compound  space group  system  functional  remark  result  experiment
Ti8N4O  P-4m2  -  DFT (LDA)  -  DOS within ~0.4 eV of E_F 0.613 states/eV per atom  -
PtNi5Al6  Cmmm  neutral V_Ni center (site 2 of 3), 36-atom cell  DFT-r2SCAN  -  DOS within ~0.4 eV of E_F 0.403 states/eV per atom  -
CaYSn2  P4/mmm  As_Sn center, 1 in 16  DFT-PBEsol  -  DOS within ~0.4 eV of E_F 0.601 states/eV per atom  -
SrY3Zn4  P4/mmm  neutral V_Y center (site 2 of 3), 32-atom cell  DFT-r2SCAN  -  DOS within ~0.4 eV of E_F 0.703 states/eV per atom  -
Ba8Bi5Te  I-4  -  DFT-r2SCAN  -  DOS within ~0.4 eV of E_F 0.708 states/eV per atom  -
YAu2Si2  I4/mmm  -  HSE12  -  DOS within ~0.4 eV of E_F 0.192 states/eV per atom  -
Sr4Mg3Al  P4/mmm  neutral Sr-on-Mg antisite (8-fold site), 32-atom cell  MS-B86bl  -  DOS within ~0.4 eV of E_F 0.782 states/eV per atom  -
Co2B  I4/mcm  Ge_Co center, 1 in 16  DFT-HSE06  doubtful: the cells may be in different spin or electronic states, so their differences needn't come from the stated change  DOS within ~0.4 eV of E_F 0.180 states/eV per atom; spin polarisation in the vicinity of the Fermi level 32.05 %; total spin magnetic moment of the cell 21.51 μ_B; largest local spin magnetic moment μ_spin 1.905 μ_B  -
A15 Nb3Al  Pm-3n  Cd_Al center, 6.25% Cd  DFT-r2SCAN  -  DOS within ~0.4 eV of E_F 1.175 states/eV per atom  -
PuSb  Fm-3m  -  DFT (LDA)  -  DOS within ~0.4 eV of E_F 3.682 states/eV per atom; spin polarisation in the vicinity of the Fermi level 94.71 %; largest local spin magnetic moment μ_spin 4.781 μ_B  ordered moment = 0.75 μB (for Pu, at a low temperature, by neutron diffraction, on a single crystal)
Sn3Se4  R-3m  neutral O_i center, 28-atom cell  r2SCAN+rVV10  -  DOS within ~0.4 eV of E_F 0.340 states/eV per atom  -
Ba2TaRuO6  P4/mmm  N_O center (next to 2 Ta), 1 in 24  r2SCAN+rVV10  -  DOS within ~0.4 eV of E_F 0.200 states/eV per atom; spin polarisation in the vicinity of the Fermi level -58.00 %; total spin magnetic moment of the cell 5 μ_B; largest local spin magnetic moment μ_spin 0.804 μ_B  -
Nb2Zn3Ga  R-3m  -  DFT (LDA)  -  DOS within ~0.4 eV of E_F 0.461 states/eV per atom  -
PbO2  Pnma  Re_Pb center, 1 in 8  WC  -  DOS within ~0.4 eV of E_F 0.102 states/eV per atom  -
Sc2AsTe  R-3m  Br_Te center, 1 in 7  DFT-r2SCAN  -  DOS within ~0.4 eV of E_F 0.473 states/eV per atom  -
BaMoO3  P63/mmc  Sc substituting for Mo, 1 in 8  HISS  -  DOS within ~0.4 eV of E_F 0.247 states/eV per atom  -